lithium metahafnate (C2/m); r2SCAN; bulk modulus B_0: 100 GPa
fergusonite YNbO4 (C2/c); PBEsol; bulk modulus B_0: 154 GPa
RaAg2GeS4 (P3121); r2SCAN+rVV10; bulk modulus B_0: 51 GPa
Co3FeN4 (P-43m); r2SCAN; bulk modulus B_0: 193 GPa
Sr2ZrSnO6 (P21/c); r2SCAN; bulk modulus B_0: 163 GPa
VMoAl3Si (C2); r2SCAN; bulk modulus B_0: 144 GPa
K4Ta2Se9 (P-1); r2SCAN; bulk modulus B_0: 13 GPa
Na2GaF5 (Cmcm); r2SCAN; bulk modulus B_0: 51 GPa
Rh2SnAs (P21/c); r2SCAN+rVV10; bulk modulus B_0: 168 GPa
Hf2Pd4Pt9 (P63/mcm); r2SCAN; bulk modulus B_0: 235 GPa
MgCr4Pd5Pt2 (P4/mmm); r2SCAN; bulk modulus B_0: 157 GPa
Nd2SeS2 (Pnma); r2SCAN+rVV10; bulk modulus B_0: 80 GPa
AgMg3GaTe5 (P21); r2SCAN+rVV10; bulk modulus B_0: 42 GPa
Cs2Ag3Cu3Ge8Si6S24 (P2); r2SCAN+rVV10; bulk modulus B_0: 41 GPa
Pb2Mn3O8 (C2/m); r2SCAN+U; bulk modulus B_0: 62 GPa
ferrous tantalate (P42/mnm); r2SCAN+U; bulk modulus B_0: 206 GPa
Cu3Cd2Ga (P4132); r2SCAN; bulk modulus B_0: 113 GPa
Sr23MoSi7PO8 (Pm); r2SCAN+rVV10; bulk modulus B_0: 53 GPa
tantalum mononitride (I41md); r2SCAN; bulk modulus B_0: 359 GPa [expt.: TaN (P-6m2): bulk modulus 369 GPa (powder, synchrotron XRD in a diamond anvil cell to 41 GPa)]
Zr6ON6 (R3m); r2SCAN; bulk modulus B_0: 238 GPa
Sc7O3N4 (R3m); r2SCAN; bulk modulus B_0: 158 GPa
BaSi4O9 (P321); r2SCAN; bulk modulus B_0: 121 GPa
Rh2(TeO3)3 (Pnma); r2SCAN; bulk modulus B_0: 53 GPa
TiPt5Al (P4/mmm); r2SCAN; bulk modulus B_0: 217 GPa
Ba4Sr3LaO8 (I4/mmm); r2SCAN+rVV10; bulk modulus B_0: 90 GPa
CsBa7Sc4Nb4O24 (P-43m); r2SCAN; bulk modulus B_0: 154 GPa
vanadium(IV) sulfide (I-4m2); r2SCAN; bulk modulus B_0: 49 GPa
K12OS5 (P-62m); r2SCAN+rVV10; bulk modulus B_0: 25 GPa
Li13Zn11N12 (Pmm2); r2SCAN; bulk modulus B_0: 123 GPa
Li2Hf3N4 (P63mc); r2SCAN; bulk modulus B_0: 182 GPa
Sr11O10S (R-3m); r2SCAN; bulk modulus B_0: 88 GPa
Ba3Al2As4 (C2/c); r2SCAN+rVV10; bulk modulus B_0: 45 GPa